{"formula": "Co2P2Zr", "sg": "P-3m1", "xc": "MACE-MPA-0 (machine-learned potential)", "lowest ω_opt(Γ) (< 0 if imaginary) [1/cm]": 147.8}
{"formula": "FeSi-type AlPd", "xc": "MS2", "mean atomic volume [A^3/atom]": 14.3}
{"formula": "Ni2GeSe4", "sg": "Fd-3m", "xc": "PBEsol+DMFT", "long-time d-shell moment in the paramagnet (maximum over sites) [Bohr magnetons]": 0.293, "largest equal-time local magnetic moment of any d shell [Bohr magnetons]": 1.055, "quasiparticle mass renormalisation": 1.534}
{"formula": "TaZnAl2", "sg": "I4/mmm", "xc": "MS2", "ΔH_f [eV per atom]": -0.20}
{"formula": "Co2Al3", "sg": "P-3m1", "case": "-2% biaxial strain in the (11-20) plane", "xc": "MEAM (force field)", "strain energy [meV atom⁻¹]": 10.71, "half-trace of the in-plane stress tensor (compression negative) [GPa]": -6.609}
{"formula": "LiO2", "sg": "Pa-3", "experiment": "LiO2 (Fm-3m): volume = 8.59 Å³/atom (diffraction)", "xc": "r²SCAN+D4", "mean atomic volume [A^3/atom]": 8.9}
{"formula": "CrCuFe2", "sg": "I4/mmm", "xc": "MACE-MPA-0 (machine-learned potential)", "VRH shear modulus G [GPa]": 77.59, "modulus of elasticity (Hill average) [GPa]": 192.9, "C11 [GPa]": 188.3, "C12 [GPa]": 109.7, "C13 [GPa]": 94.99, "C33 [GPa]": 159.4}
{"formula": "Hg3MgSe3Te", "sg": "Cm", "xc": "GGA-PBEsol", "mean atomic volume [A^3/atom]": 29.7}
{"formula": "strontium aluminum tantalate", "sg": "P4/mmm", "case": "initialized in form 1 of P4/mmm", "xc": "HSE", "ΔH_f [eV per atom]": -3.16}
{"formula": "CdNi6Ta", "sg": "P4/mmm", "case": "biaxially strained by -2% in the (001) plane", "xc": "r²SCAN", "perpendicular strain ε_⊥ along the (001) normal [%]": 2.498}
{"formula": "MgY2", "sg": "I4/mmm", "xc": "SevenNet-0 (machine-learned potential)", "bulk modulus B [GPa]": 42}
{"formula": "Sc3ZrIr2Rh2", "sg": "P4mm", "xc": "r²SCAN", "mean atomic volume [A^3/atom]": 17.0}